Ru12Al2Ge (I4/m, tetragonal)
functional: PET-OMat-S (machine-learned potential)
cell volume per atom: 13.9 Å3/atom

Ta5Mo2 (R-3m)
functional: PET-OMat-S (machine-learned potential)
cell volume per atom: 17.4 Å3/atom

Pb2MgSnS4 (Pmm2, orthorhombic)
functional: DFT (PBEsol)
cell volume per atom: 23.2 Å3/atom

KSnTa2O6 (Fm-3m, cubic)
functional: MACE-MPA-0 (machine-learned potential)
cell volume per atom: 13.2 Å3/atom

AgCuCdSiSe4 (I-4, tetragonal)
functional: r2SCAN meta-GGA
cell volume per atom: 24.0 Å3/atom

CHP5O3 (Cc, monoclinic)
functional: SevenNet-0+D3(BJ) (machine-learned potential)
remark: doubtful: it relaxed to a cell whose proportions differ from the given one's by over 8%
cell volume per atom: 13.0 Å3/atom

Y2O3 (R-3c)
functional: SevenNet-0 (machine-learned potential)
cell volume per atom: 15.0 Å3/atom
experimental value: Y2O3 (Ia-3): volume 14.89 Å³/atom (diffraction)

HfTi2NiSi4 (Pm, monoclinic)
functional: DFT (PBEsol)
cell volume per atom: 14.4 Å3/atom

TiSnTaS6 (P3m1, trigonal)
functional: rVV10
cell volume per atom: 21.1 Å3/atom

Pd7Ag (Fm-3m, cubic)
functional: DFT-LDA
cell volume per atom: 14.3 Å3/atom

Ag2Au6GaSb (C2, monoclinic)
functional: DFT (PBEsol)
cell volume per atom: 17.6 Å3/atom

C6H18AlCl3N2 (Pnma, orthorhombic), uniaxial [100] strain of +2%
functional: r2SCAN+D3(BJ)
cell volume per atom: 9.9 Å3/atom
experimental value: unstrained C6H18AlCl3N2 (Pnma): volume 10.38 Å³/atom (203 K, diffraction)

Hf7AlC2N2 (Pmm2), -1.5% biaxial strain in the (001) plane
functional: PET-OMAD-S (machine-learned potential)
cell volume per atom: 14.8 Å3/atom

HfGe3 (Cmcm, orthorhombic)
functional: DFT (PBEsol)
cell volume per atom: 17.7 Å3/atom

ScPtAgAl (F-43m)
functional: r2SCAN meta-GGA
cell volume per atom: 16.7 Å3/atom

Ca2Au2Ga3Al (Cm, monoclinic), uniaxial [100] strain of +2.4%
functional: MACE-MPA-0 (machine-learned potential)
cell volume per atom: 20.4 Å3/atom

NbRu5Al4 (P4/mmm, tetragonal)
functional: HSEsol
cell volume per atom: 13.5 Å3/atom

Gd4BiSbC4 (P4/mmm, tetragonal)
functional: HISS
cell volume per atom: 20.6 Å3/atom

Cd3Zn2STe4 (R3m, rhombohedral)
functional: r2SCAN+rVV10
cell volume per atom: 30.1 Å3/atom

Cr2Cu5Ni (I4/mmm)
functional: PET-OMat-S (machine-learned potential)
cell volume per atom: 12.5 Å3/atom

Hf2ZrGeO8 (Pm, monoclinic)
functional: DFT (PBEsol)
cell volume per atom: 19.2 Å3/atom

Ti4AuHgC2 (P-6m2, hexagonal)
functional: r2SCAN meta-GGA
cell volume per atom: 14.3 Å3/atom

BaMgCu (P4/nmm, tetragonal), (001) in-plane biaxial strain of -2%
functional: PET-OMAD-S (machine-learned potential)
cell volume per atom: 29.1 Å3/atom

ZrRu3N4 (Cmmm), at 6 GPa
functional: r2SCAN meta-GGA
cell volume per atom: 10.1 Å3/atom

Ta2Cr3C2N3 (P3m1, trigonal)
functional: r2SCAN meta-GGA
cell volume per atom: 9.4 Å3/atom

Cu2CdSiS4 (I-42m, tetragonal)
functional: DFT (PBEsol)
cell volume per atom: 18.6 Å3/atom
experimental value: Cu2CdSiS4 (Pmn21): volume 19.24 Å³/atom (diffraction)

AgGaP2Se6 (P-31c, trigonal), (0001) in-plane biaxial strain of -0.5%
functional: rev-vdW-DF2
cell volume per atom: 23.4 Å3/atom
experimental value: unstrained AgGaP2Se6 (P-31c): volume 23.44 Å³/atom (diffraction)

ordered Mg0.5Zn0.5O (Pna2_1, orthorhombic)
functional: MACE-MPA-0 (machine-learned potential)
cell volume per atom: 12.2 Å3/atom

TaPdHg2 (P4/mmm, tetragonal)
functional: r2SCAN meta-GGA
cell volume per atom: 18.5 Å3/atom

Rb2MgCdF6 (Fm-3m, cubic), (001) in-plane biaxial strain of -2%
functional: SevenNet-l3i5+D3(BJ) (machine-learned potential)
cell volume per atom: 15.1 Å3/atom

CoPSe4 (C2/m, monoclinic)
functional: r2SCAN+rVV10
cell volume per atom: 20.0 Å3/atom

Ta2Se5 (Pmmn), -1% biaxial strain in the (001) plane
functional: rVV10
cell volume per atom: 32.3 Å3/atom